Simulation summary

Task: estimate the r2SCAN result for a (1 2 1)-oriented surface of Tm2In3 in #83.
Answer: specific surface energy 0.91 J/m^2

Task: estimate the r2SCAN result for HfZr2Cu in #63.
Answer: mass density 8.75 g/cc, ΔE vs. competing phases 59 meV atom⁻¹, energy of cohesion 5.46 eV atom⁻¹ and Fermi-level density of states 0.99 per eV per atom

Task: estimate the r2SCAN result for Li2SnSe3 in #12.
Answer: net spin moment 0.00 Bohr magnetons per atom

Task: estimate the r2SCAN result for a (1 0 0)-oriented surface of Ca3AlN3 in #14.
Answer: VBM depth below vacuum 2.21 eV

Q: What does r2SCAN give for the (12-31) surface of La3MnFeS7 in P63 (remark: may be polar)?
A: The specific surface energy is 0.75 J/m^2.

Task: estimate the r2SCAN+rVV10 result for AgCu2PS4 in Pmn21.
Answer: net spin moment 0.00 Bohr magnetons per atom

Task: estimate the r2SCAN, for the best-conducting or the mean polarisation result for BiSc4Te3 in I4/mmm (remark: above a zero of ε1 at 1.39 eV that is too damped to count).
Answer: lowest plasmon energy (best-conducting or mean polarization) 16.21 eV

Q: What does HSE06 give for Cd4BeS5 in I-4?
A: The calculated E_gap is 2.59 eV.

Q: What does r2SCAN give for V3GeC in #63?
A: The bulk modulus is 212 GPa.

Task: estimate the r2SCAN result for α-ZnP2O6.
Answer: volume 11.4 Å³ per atom
In experiments on it, the volume is 11.31 Å³/atom (diffraction).

Task: estimate the a photodiode's simulation (drift-diffusion, with HSE06's gap and AMSET on r2SCAN's bands) result for MgAl2O4 spinel.
Answer: bandwidth × quantum efficiency 0.00 GHz and photodiode quantum efficiency (QE) at 193 nm 0.00 %

Task: estimate the r2SCAN result for ordered Hf0.8Ti0.2C in #166.
Answer: logarithmic average phonon frequency ω_log 39.5 meV and λ⟨ω²⟩ (r2SCAN) 551 meV²

Q: What does r2SCAN give for the (010) surface of Hf3C2N in Immm?
A: The specific surface energy is 1.76 J/m^2.

Q: What does phonons alone in r2SCAN, at 300 K give for Ti4CN in #14?
A: The electron mean free path at 300 K is 5.0 nm and the phonon-limited electrical resistivity at 300 K is 29.86 μΩ cm.

Q: What does r2SCAN give for Th2O(PO4)2 in Cmce?
A: The mass density is 5.15 g/cc, the ΔE vs. competing phases is 9 meV atom⁻¹ and the energy of cohesion is 6.69 eV atom⁻¹.

Q: What does an optimally tuned hybrid (PBE-based) give for ordered Mg0.75Hg0.25Te in #215?
A: The tuned percentage of short-range HF exchange is 34.0 % and the ⟨r²⟩ − ⟨r⟩² of the Wannier function used for tuning is 7.93 Å².

Q: What does HSE06 give for KBa4Bi3O in #140?
A: The calculated E_gap is 1.31 eV.

Q: What does r2SCAN give for V3Ga2N in #213?
A: The bulk modulus is 215 GPa.

Task: estimate the r2SCAN result for Na2Se2O7 in #2.
Answer: mass density 3.41 g/cc, ΔE vs. competing phases -12 meV atom⁻¹ and energy of cohesion 3.62 eV atom⁻¹

Q: What does Boltzmann equation in r2SCAN give for chalcopyrite MgGeP2?
A: The relative coherence contribution to the lattice thermal conductivity at 300 K (BTE, r2SCAN) is 0.93 %, the max/min LTC anisotropy at 300 K (DFT-r2SCAN + BTE) is 1.14, the minimum over directions of the lattice thermal conductivity κl at 300 K from r2SCAN Boltzmann transport is 22.61 W m⁻¹ K⁻¹, the average relative linewidth ⟨Γ/ω⟩ at 300 K from the r2SCAN phonon Boltzmann equation is 0.67 % and the average κL at 300 K (BTE, r2SCAN) is 23.69 W m⁻¹ K⁻¹.

Task: estimate the r2SCAN result for Al6C3N2 in #166 (remark: without scattering by electrons).
Answer: BTE-calculated LTC along the a axis at 300 K using r2SCAN 44.75 W m⁻¹ K⁻¹, lattice thermal conductivity along the b axis at 300 K (BTE, r2SCAN) 44.75 W m⁻¹ K⁻¹, κL,c(300 K) from DFT (r2SCAN) + phonon BTE 27.32 W m⁻¹ K⁻¹, average lattice thermal conductivity κL at 300 K without isotope scattering (Boltzmann transport equation, r2SCAN) 39.00 W m⁻¹ K⁻¹ and highest principal lattice thermal conductivity (LTC) at 300 K from an r2SCAN phonon BTE calculation 44.75 W m⁻¹ K⁻¹

Q: What does r2SCAN give for tetragonal ZrAl3?
A: The mass density is 4.15 g/cc, the ΔE vs. competing phases is -70 meV atom⁻¹, the energy of cohesion is 4.64 eV atom⁻¹ and the Fermi-level density of states is 0.24 per eV per atom.
Experimentally, it has a density of 4.1 g/cm³ (tetragonal).

Q: What does at 1064 nm, r2SCAN carried to HSE06's gap by Miller's rule give for ordered Hf0.75Zr0.25O2 in #3?
A: The maximum second-order NLO coefficient d with the second harmonic co-polarized with the 1064 nm pump is 0.54 pm/V, the d_powder(1064 nm) is 0.31 pm/V and the squared phase-matched non-linear coefficient over refractive index cubed at 1064 nm is 0.02 pm²/V².

Task: estimate the HSE06 result for Na3LiTeO5 in #2.
Answer: κ_lat (a axis, 300 K, HSE06 BTE) 2.98 W m⁻¹ K⁻¹, BTE-calculated LTC along the b axis at 300 K using HSE06 3.35 W m⁻¹ K⁻¹, κL,c (300 K, BTE, HSE06) 2.41 W m⁻¹ K⁻¹, MFP below which phonons contribute 50% of κ_lat at 300 K (HSE06, BTE) 22.7 nm, Tr(κL)/3 of the isotope-pure crystal at 300 K from the phonon Boltzmann equation with HSE06 2.96 W m⁻¹ K⁻¹ and τ_4ph⁻¹/τ_tot⁻¹ for heat-carrying phonons at T = 300 K (HSE06, Boltzmann equation) 9.6 %